LiYTa (space group P63/mmc) was studied in PET-OMat-S (machine-learned potential), where its lowest ω_opt(Γ) (< 0 if imaginary) equals 53.84 cm-1. titanium disulfide (space group P-3m1) (+2.4% uniaxial strain along [1-100]) was studied in LDA, where its mean atomic volume equals 17.5 Å^3/atom. When unstrained TiS2 (P-3m1) is measured, the volume is 19.14 Å³/atom (diffraction). Within LDA, MoTe2 (space group P21/m) (+3% biaxial strain in the (001) plane, other dimensions held) is found to have a density of states within about 0.4 eV of the Fermi energy of 0.398 states/eV per atom, a strain energy per atom of 24.71 meV/atom and an average in-plane stress (tensile positive) of 4.918 GPa. Na5V2O6 (space group P-31m) was studied in PBE+U, where its ΔH_f equals -1.80 eV/atom. Within PBEsol, Ba2TiSnO6 (space group Fm-3m) is found to have a ΔH_f of -2.75 eV/atom. TaCrMoC3 (space group P3m1) was studied in r2SCAN, where its density of states within about 0.2 eV of the Fermi energy equals 0.449 states/eV per atom, its spin polarisation near the Fermi level equals 18.03 % and its highest spin moment of any atom equals 2.132 Bohr magnetons. Within rev-vdW-DF2, SnMgTe2 (space group P-6m2) (at 2 GPa) is found to have a volumetric change of -8.204 %. Within PET-OMat-S (machine-learned potential), HfTiZr2O8 (space group I-42m) (+1.5% biaxial strain in the (001) plane) is found to have a mean atomic volume of 11.4 Å^3/atom. WC2 (space group P6222) was studied in r2SCAN, where its mean atomic volume equals 8.9 Å^3/atom. Within PET-OMat-S (machine-learned potential), dhcp aluminum (space group P63/mmc) is found to have a lowest ω_opt(Γ) (< 0 if imaginary) of 85.98 cm-1. Within HSE03, CoNiTi2O6 (space group R3) (+3.6% uniaxial strain along [0001], other dimensions held) (remark: not the ground state) is found to have a net magnetization of 0.50 μB per atom. An ultrathin sheet of HfZrSiGeTe8 (-1% uniaxial strain along a shortest lattice vector) was studied in optB88-vdW, where its directional harmonic mean hole mass ⟨1/m_h*⟩⁻¹ equals 0.211 mₑ. PdCu4Al4Sn (space group Cm) (+1.5% biaxial strain in the (001) plane) was studied in PBEsol, where its a equals 12.51 Å, its b lattice parameter equals 4.220 Å, its unit cell dimension c equals 6.981 Å, its mass per unit volume equals 6.482 g cm⁻³, its ⟨d_NN⟩ equals 2.499 Å and its shortest bond length from Al to its first coordination sphere equals 2.409 Å. Lu3CuS3Te2 (space group P-62m) was studied in PBE, where its a equals 9.380 Å, its unit cell dimension c equals 4.301 Å, its mass per unit volume equals 4.762 g cm⁻³, its ⟨d_NN⟩ equals 2.483 Å, its shortest bond length from Te to its first coordination sphere equals 2.944 Å and its longest Te–X distance (X = first-shell neighbor) equals 2.944 Å. Within TPSS, Mg2ZnO3 (space group C2/m) (-3% biaxial strain in the (010) plane) is found to have a calculated energy band gap of 3.11 eV. BiMnTe3 (space group C2/m) was studied in optB88-vdW, where its density of states within about 0.2 eV of the Fermi energy equals 0.228 states/eV per atom and its highest spin moment of any atom equals 3.381 Bohr magnetons. Within PBE, Ti3SiO8 (space group C2/m) (+0.8% biaxial strain in the (001) plane) is found to have a longest Ti–X distance (X = first-shell neighbor) of 2.007 Å and a (001) out-of-plane strain of -0.890 %. Within PBE, a sheet of TaSe2 is found to have an a of 3.500 Å, a ⟨d_NN⟩ of 2.611 Å and a thickness between the outermost atoms of 3.308 Å. Within GFN1-xTB (tight binding), GeSi5N8 (space group Pm) (-3.6% biaxial strain in the (100) plane, other dimensions held) is found to have a calculated energy band gap of 4.65 eV. Within EAM (force field), W3Ta3Co7 (space group R3m) is found to have a Voigt–Reuss–Hill shear modulus of 73.94 GPa, an E_VRH of 197.4 GPa, a single-crystal elastic constant C11 of 328.6 GPa, a single-crystal elastic constant C12 of 157.6 GPa, a single-crystal elastic constant C13 of 127.7 GPa and a single-crystal elastic constant C33 of 310.9 GPa. La2AlAs3 (space group P-6m2) (at 1.5 GPa) was studied in PBEsol, where its a equals 4.046 Å, its unit cell dimension c equals 10.52 Å, its mass per unit volume equals 5.896 g cm⁻³, its ⟨d_NN⟩ equals 2.882 Å, its shortest bond length from La to its first coordination sphere equals 2.992 Å and its longest La–X distance (X = first-shell neighbor) equals 3.342 Å. SiSSe (space group P3m1) (+1.5% shear strain between [1-100] and [0001]) was studied in GW (G₀W₀@PBE), where its calculated minimum direct energy gap equals 2.275 eV. Co3Cu3Sn2 (space group R-3m) was studied in PBE, where its mass per unit volume equals 9.104 g cm⁻³, its ⟨d_NN⟩ equals 2.535 Å, its a equals 4.296 Å, its unit cell dimension c equals 20.71 Å and its average of the 8 shortest interatomic distances from the Co site equals 2.593 Å. copper tungstate (space group P-1) (-0.5% uniaxial strain along [010]) was studied in PBE, where its a equals 4.859 Å, its b lattice parameter equals 4.915 Å, its unit cell dimension c equals 6.071 Å, its mass per unit volume equals 7.271 g cm⁻³, its ⟨d_NN⟩ equals 1.868 Å and its shortest bond length from O to its first coordination sphere equals 1.793 Å. Measurements on CuWO4 (triclinic cuproscheelite, P-1) find a = 4.709, b = 5.845, c = 4.884 Å (powder x-ray diffraction, on the paper's own axes). Measurements on unstrained CuWO4 (P-1) find a density of 7.5 g/cm³ (298 K).